crystal; symmetry; case; functional; remark; result; measured
Ba2LaNbO6; R-3; -; mBEEF; -; E_f -3.34 eV per atom; -
CsLi2LaI6; R3; -; DFT-PBEsol; -; "Hill shear modulus 4.87 GPa; E_VRH 12.97 GPa; elastic constant C11 23.68 GPa; elastic constant C12 12.70 GPa; elastic constant C13 7.30 GPa; elastic constant C33 16.83 GPa"; -
ordered Ga0.25Al0.75As0.5P0.25Sb0.25; Pm; -; PET-OMAD-S (machine-learned potential); -; softest optical mode frequency at q = 0 (negative if unstable) 49.43 cm^-1; -
ordered In0.6Al0.4As0.6Sb0.4; R3m; +3% biaxial strain in the (10-10) plane; DFT-PBEsol; -; softest optical mode frequency at q = 0 (negative if unstable) 28.95 cm^-1; -
MgCN2; R-3m; +2% uniaxial strain along [0001]; DFT-r2SCAN; -; "length of lattice vector a 3.238 Å; cell parameter along the c axis 14.41 Å; density ρ 2.449 g/cm3; avg. NN distance rNN 1.473 Å; shortest N–neighbor distance in the first coordination shell 1.229 Å; longest N–neighbour distance in the first coordination sphere 1.229 Å"; unstrained MgCN2 (R-3m): a = 3.273, c = 14.128 Å (powder X-ray diffraction)
CaMg2Au2; I4/mmm; -; AM05; -; DOS within ~0.2 eV of EF 0.445 states/eV per atom; -
In3S; R-3m; -; PBEsol+D3(BJ); doubtful: it includes the strain energy of another functional's geometry; E_f -0.24 eV per atom; -
Nb2PdSi2; Immm; +1.5% uniaxial strain along [100]; r²SCAN-L; -; volume per atom 15.4 Å3/atom; -
Sc2Ru2Al; Immm; -0.8% biaxial strain in the (001) plane; DFT-r2SCAN; -; "length of lattice vector a 4.015 Å; b 5.531 Å; cell parameter along the c axis 7.845 Å; density ρ 6.083 g/cm3; avg. NN distance rNN 2.598 Å; shortest Al–neighbor distance in the first coordination shell 2.520 Å"; -
SnH4; C2/c; -; optPBE-vdW; -; volume per atom 16.6 Å3/atom; -
LiNbPtZn; F-43m; -; DFT (LDA); without LO-TO splitting; highest Γ-point phonon frequency 433 cm^-1; -
NbRh2; P63/mmc; -; SevenNet-0 (machine-learned potential); -; K0 227 GPa; -
TiSi; P4/mmm; -; DFT-r2SCAN; without LO-TO splitting; highest Γ-point phonon frequency 368 cm^-1; -
AlZr2Ti; P4/mmm; -; DFT (LDA); -; E_f -0.21 eV per atom; -
RuAl2; I4/mmm; +2.25% uniaxial strain along [001]; N12; -; softest optical mode frequency at q = 0 (negative if unstable) 236.6 cm^-1; -
Co; R-3m; -; DFT-HSE06; doubtful: the run may have ended in a false, metastable or unconverged electronic or spin state; magnetization M 1.98 Bohr magnetons per atom; Co (P63/mmc): saturation moment per atom 1.716 μB (saturation value at 0 K)